{"compound": "Li2MgSnSe4", "space_group": "I-4", "method": "DFT (r2SCAN)", "cell volume per atom [Å^3/atom]": 25.8}
{"compound": "HfPt8", "space_group": "I4/mmm", "method": "PET-OMat-S (machine-learned potential)", "cell volume per atom [Å^3/atom]": 15.9}
{"compound": "InGaSbAs", "space_group": "Cm", "system": "at 0.5 GPa", "method": "DFT-PBEsol", "cell volume per atom [Å^3/atom]": 28.2}
{"compound": "SrGe2I6", "space_group": "C2/m", "system": "(001)-plane biaxial strain: +1%", "method": "r2SCAN+rVV10", "cell volume per atom [Å^3/atom]": 39.6}
{"compound": "Pb3Cd2Se2Te3", "space_group": "Immm", "method": "DFT-PBEsol", "cell volume per atom [Å^3/atom]": 29.0}
{"compound": "ordered ScSe0.25S0.75", "space_group": "Cmmm", "method": "DFT-PBEsol", "cell volume per atom [Å^3/atom]": 17.7}
{"compound": "Fr2KScCl6", "space_group": "Fm-3m", "method": "PET-MAD-S 1.6 (machine-learned potential)", "cell volume per atom [Å^3/atom]": 32.8}
{"compound": "TiTa4", "space_group": "Fmmm", "method": "EAM (force field)", "cell volume per atom [Å^3/atom]": 18.0}
{"compound": "CuCr2S4", "space_group": "I41/amd", "system": "(001)-plane biaxial strain: +2%", "measured": "unstrained CuCr2S4 (Fd-3m): volume = 16.86 Å³/atom (diffraction)", "method": "SevenNet-0 (machine-learned potential)", "cell volume per atom [Å^3/atom]": 17.4}
{"compound": "ordered Ba1.5Ca0.5Ag2SeTeF2", "space_group": "I4mm", "system": "(001)-plane biaxial strain: +2.4%", "method": "DFT-PBEsol", "cell volume per atom [Å^3/atom]": 22.3}
{"compound": "C14H12Br4", "space_group": "P-1", "system": "at 1.5 GPa", "measured": "C14H12Br4 (P-1) at ambient pressure: volume = 12.28 Å³/atom (100 K, diffraction)", "method": "rVV10", "cell volume per atom [Å^3/atom]": 11.1}
{"compound": "CrMo2SiN2", "space_group": "P4mm", "method": "DFT-PBEsol", "cell volume per atom [Å^3/atom]": 10.8}
{"compound": "RhCo6", "space_group": "C2/m", "system": "(001)-plane biaxial strain: +0.5%", "method": "DFT (r2SCAN)", "cell volume per atom [Å^3/atom]": 11.5}
{"compound": "PdAg2Cu3Sn6", "space_group": "P3m1", "system": "-1% uniaxial strain along [0001]", "method": "DFT-PBEsol", "cell volume per atom [Å^3/atom]": 19.8}
{"compound": "Bi2O2Se", "space_group": "I4/mmm", "measured": "volume = 18.49 Å³/atom (diffraction)", "method": "vdW-DF-cx", "cell volume per atom [Å^3/atom]": 19.0}
{"compound": "Ga3Al3N5P", "space_group": "Pmm2", "method": "PET-OMat-S (machine-learned potential)", "cell volume per atom [Å^3/atom]": 12.5}